Eu2(C2O4)(HPO3)2·4H2O (P-1): calculated and measured properties

### Volume
| source | value | notes |
|---|---|---|
| r²SCAN | 10.8 Å³/atom | calculated |
| expt. | 10.88 Å³/atom | 296 K, diffraction |